TaTiO4 (Cmmm, #65), bismuth substitutional on tantalum (BiTa), doped at 1 in 4, biaxially strained by -1% in the (100) plane (tetragonal {110}); DFT (PBEsol) (remark: doubtful); substitution energy: 4.80 eV
smithsonite (ZnCO3); PBEsol+D3(BJ); mean electron effective mass: 0.67 electron masses
GeBr2, ultrathin sheet; DFT (PBE); electron affinity: 4.04 eV
2H delafossite GaCuO2, (10-10) face, 7.6 Å slab; B3LYP+D4; calculated smallest direct gap: 3.252 eV [lab value: bulk GaCuO2 (Pna21): band gap 1.47 eV (powder, diffuse reflectance absorption edge)]
Re (P6_3/mmc, #194); WC; density of states within about 0.2 eV of the Fermi level: 0.711 states/eV per atom; mean Fermi velocity: 5.398 10⁵ m/s
PtPdNa4As4 (C2/m, #12); DFT (PBE); mean distance from Pd to its 4 nearest neighbours: 2.541 Å; mean distance from Pt to its 4 nearest neighbours: 2.533 Å
hexagonal RhB, (10-10) face, 11.6 Å slab; PBE+rVV10L; work function: 4.49 eV
Sc5InN6 (C2/m), (010) surface, 14.5 Å film; optB88-vdW; ionization potential: 3.94 eV
sillimanite (Al2SiO5) (Pnma), neutral Si-on-Al antisite (6-fold site), 32-atom cell, from the pure elements; DFT-LDA (remark: doubtful: it includes the strain energy of another functional's geometry); formation energy: 4.96 eV
wurtzite CdS, (10-10) face, 7.3 Å slab; DFT (PBE); mean distance to the nearest neighbour: 2.479 Å; distance between the film's outermost nuclei: 5.306 Å; shortest distance between two atoms: 2.438 Å
Zn2CdMgO4 (Cm, #8), (010) face, 5.0 Å slab; PBE+D3(BJ) (remark: doubtful: it includes the strain energy of another functional's geometry); surface energy: 1.36 J/m²
1T-SnSe2, ultrathin sheet, number of layers: 3; PBE+D3(BJ); cleavage energy: 0.38 J/m²
rock-salt LiCl (Fm-3m), (110) surface, 3.6 Å film; PBE+D3; ionization potential: 7.17 eV
rhombohedral Sb2Se3 (R-3m, #166), ultrathin sheet, number of layers: 2; PBE+D3(BJ); cleavage energy: 0.42 J/m²
AlTi5 (P-62m, #189); EAM (force field) (remark: doubtful: the cell and its end members may not have kept one structure); energy of mixing from Ti and Al in the P63/mmc structure: -189.4 meV/atom
KH (Fm-3m), (001) surface, 22.4 Å film; DFT (PBEsol); surface energy: 0.15 J/m²